Simulation summary

YbO (ytterbium monoxide) (space group Fm3̄m) / PBE (remark: doubtful) / a-axis lattice constant 4.817 Å / mean nearest-neighbor separation 2.408 Å / average bond length from O to its 6 closest atoms 2.408 Å; vs observed: a = 4.86 Å (NaCl type, 298 K)
Al₅GaN₆ (space group P3m1), carbon incorporated on the nitrogen sublattice (site 6 of 6), 1/24 substitution / PBEsol / a-axis lattice constant 3.130 Å / cell parameter along the c axis 15.13 Å / average distance from the dopant site to its 4 nearest neighbors 1.952 Å / relative change in volume per atom 0.773 %
HfSi₆Ta₂ (space group C222) / PBEsol / a-axis lattice constant 4.826 Å / lattice parameter b 8.308 Å / cell parameter along the c axis 6.647 Å / theoretical density 8.834 g cm⁻³ / mean nearest-neighbor separation 2.590 Å / minimum atomic pair distance r_min 2.562 Å
MoSe₃TaTe (space group P3m1), vanadium incorporated on the tantalum sublattice, 1/4 substitution / PBE+D3(BJ) / a-axis lattice constant 3.397 Å / cell parameter along the c axis 12.80 Å / average distance from the dopant site to its 6 nearest neighbors 2.537 Å / relative change in volume per atom -0.962 %
ordered Mg₀.₅Hg₀.₅Se (space group P4̄m2), sulfur incorporated on the selenium sublattice, 1/16 substitution / PBE / a-axis lattice constant 4.347 Å / cell parameter along the c axis 6.034 Å / average distance from the dopant site to its 4 nearest neighbors 2.554 Å / relative change in volume per atom -0.901 %
ordered PbS₀.₅Se₀.₅ (space group P4/mmm), iodine incorporated on the selenium sublattice, dopant: I, 10% / PBEsol / a-axis lattice constant 4.268 Å / cell parameter along the c axis 6.047 Å / average distance from the dopant site to its 6 nearest neighbors 3.211 Å / relative change in volume per atom 1.650 %
ordered GeSe₀.₅Te₀.₅ (space group P3m1), bismuth incorporated on the germanium sublattice (site 6 of 6), 1/18 substitution / r2SCAN / a-axis lattice constant 4.061 Å / cell parameter along the c axis 21.87 Å / average distance from the dopant site to its 6 nearest neighbors 3.088 Å / relative change in volume per atom 1.280 %
GeHfS₈Zr₂ (space group P4̄2m) / PBE / a-axis lattice constant 6.230 Å / cell parameter along the c axis 6.180 Å
TaNb3P4 (space group P1) / PBE / a-axis lattice constant 3.340 Å / lattice parameter b 6.190 Å / cell parameter along the c axis 6.684 Å
ordered AlP₀.₅As₀.₅ (space group R3m) / PBEsol / a-axis lattice constant 3.940 Å / cell parameter along the c axis 38.61 Å / theoretical density 3.068 g cm⁻³ / mean nearest-neighbor separation 2.396 Å / minimum atomic pair distance r_min 2.369 Å
HfSiSe (hafnium silicon selenide) (space group P4/nmm) / PBEsol / a-axis lattice constant 3.548 Å / cell parameter along the c axis 8.436 Å / theoretical density 8.929 g cm⁻³ / mean nearest-neighbor separation 2.650 Å / average bond length from Hf to its 9 closest atoms 2.787 Å; vs observed: a = 3.63, c = 8.32 Å (diffraction), density = 8.65 g/cm³ (tetragonal, X-ray density)
SbVS4 (space group P-6m2), Mo substituting for V, 1 in 4 / PBE+D3(BJ) / a-axis lattice constant 3.344 Å / cell parameter along the c axis 11.80 Å / average distance from the dopant site to its 6 nearest neighbors 2.430 Å / relative change in volume per atom -0.857 %
PdS₄Se₂Ta₂ (space group Cm), hafnium incorporated on the tantalum sublattice (next to 3 S and 4 Se), dopant: Hf, 16.7% / PBE+D3(BJ) / a-axis lattice constant 11.86 Å / lattice parameter b 3.288 Å / cell parameter along the c axis 10.18 Å / average distance from the dopant site to its 7 nearest neighbors 2.635 Å / relative change in volume per atom 1.060 %
ordered Ge₀.₄Si₀.₆ (space group C2/m), boron incorporated on the silicon sublattice (site 2 of 3), dopant: B, 8.33% / PBE / a-axis lattice constant 12.91 Å / lattice parameter b 3.845 Å / cell parameter along the c axis 9.558 Å / average distance from the dopant site to its 4 nearest neighbors 2.094 Å / relative change in volume per atom -4.594 %
GeS₂Sb₂Te₂ (space group R3m), chlorine incorporated on the tellurium sublattice (6-fold site), dopant: Cl, 25% / rVV10 / a-axis lattice constant 4.121 Å / cell parameter along the c axis 39.74 Å / average distance from the dopant site to its 6 nearest neighbors 3.117 Å / relative change in volume per atom -1.623 %
ZnGa₂Se₄ (zinc gallium selenide) (space group I4̄), at a (001) biaxial strain of +3% / PBE / a-axis lattice constant 5.799 Å / cell parameter along the c axis 10.77 Å; vs observed: unstrained ZnGa2Se4 (defect chalcopyrite, I-4): a = 5.496, c = 10.99 Å (298 K, structure assignment uncertain)
SnSiGe2 (space group Imm2) / PBE / a-axis lattice constant 4.149 Å / lattice parameter b 13.74 Å / cell parameter along the c axis 7.227 Å / theoretical density 4.707 g cm⁻³ / mean nearest-neighbor separation 2.498 Å / average bond length from Ge to its 4 closest atoms 2.544 Å
Al₃CuPt (space group P3m1) / PBE / a-axis lattice constant 4.238 Å / cell parameter along the c axis 5.075 Å
Ge₂LaNi₂ (space group I4/mmm) / PBEsol / a-axis lattice constant 4.163 Å / cell parameter along the c axis 9.743 Å; vs observed: a = 4.187, c = 9.918 Å (CeAl2Ga2 type)
AuSi₃Sr (space group I4mm), biaxially strained by +0.75% in the ordered crystal's own (001) plane / PBEsol / a-axis lattice constant 4.413 Å / cell parameter along the c axis 9.830 Å; vs observed: unstrained AuSi3Sr (I4mm): a = 4.409, c = 9.947 Å
wurtzite magnesium telluride / PBE / a-axis lattice constant 4.607 Å / cell parameter along the c axis 7.499 Å; vs observed: a = 4.54, c = 7.395 Å
CuPt-ordered In₀.₅Ga₀.₅Sb, tin incorporated on the indium sublattice, 1/7 substitution / PBE / a-axis lattice constant 4.560 Å / cell parameter along the c axis 22.37 Å / average distance from the dopant site to its 4 nearest neighbors 2.868 Å / relative change in volume per atom 0.818 %
N₅Sc₄Y (space group C2/m), titanium incorporated on the scandium sublattice (site 2 of 2), 1/12 substitution / r2SCAN / a-axis lattice constant 10.71 Å / lattice parameter b 3.230 Å / cell parameter along the c axis 7.935 Å / average distance from the dopant site to its 6 nearest neighbors 2.189 Å / relative change in volume per atom -1.493 %
Ge₃V (space group Pm3̄n), hafnium incorporated on the vanadium sublattice, dopant: Hf, 12.5% / PBEsol / a-axis lattice constant 5.047 Å / average distance from the dopant site to its 12 nearest neighbors 2.916 Å / relative change in volume per atom 1.957 %